DFT results

crystal, symmetry, observed, theory, remark, bulk modulus [GPa]
Sr₂LaRh, No. 160, -, PET-OMAD-S (machine-learned potential), -, 15
La2SbSe, R-3m, -, SevenNet-0 (machine-learned potential), -, 59
Sn₃Si₂, No. 74, -, DFT (PBEsol), -, 55
Zr₅Zn, No. 123, -, HSE06 hybrid DFT, -, 94
Mg₂HgS₃, No. 43, -, MACE-MPA-0 (machine-learned potential), -, 54
Mg₄BC, No. 156, -, PET-OMat-S (machine-learned potential), -, 70
TiNbAu₈, No. 83, -, DFT (PBEsol), -, 183
YCo₂BGe, No. 107, -, MACE-MPA-0 (machine-learned potential), -, 118
Mn2Fe2Co3, Imm2, -, DFT (PBEsol), doubtful, 218
In₃PAs₂, No. 44, -, DFT (PBEsol), -, 59
Mg3HgTe3Se, R3m, -, r2SCAN meta-GGA, -, 39
Sc2SnN, P63/mmc, -, DFT (PBEsol), -, 117
zinc metavanadate, No. 38, "ZnV2O6 (monoclinic ambient phase, C2/m): bulk modulus = 129 GPa (300 K, high-pressure synchrotron powder XRD)", MACE-MPA-0 (machine-learned potential), -, 62
Cr₄SnS₈, No. 216, -, DFT (PBEsol), -, 62
Pd4Pt4In, I4/mmm, -, DFT (PBEsol), -, 225
HfCo6Si6, P6/mmm, -, DFT (PBEsol), -, 223
MnNiSn, No. 216, -, SevenNet-0 (machine-learned potential), -, 84
Cd₂Zn₂Se₃Te, No. 6, -, DFT (PBEsol), -, 53
BaIrS₂, No. 63, -, MACE-MPA-0 (machine-learned potential), -, 55
Sc3FeIn3Ge2, P-62m, -, DFT (PBEsol), -, 95
RbNaCdTe₂, No. 66, -, DFT (PBEsol), -, 16
Ir2AuZn3, P2/m, -, r2SCAN meta-GGA, -, 198
Be₂Ge₂PAs₃, No. 5, -, DFT (PBEsol), -, 79
La₂SeS₃, No. 44, -, MACE-MPA-0+D3(BJ) (machine-learned potential), -, 54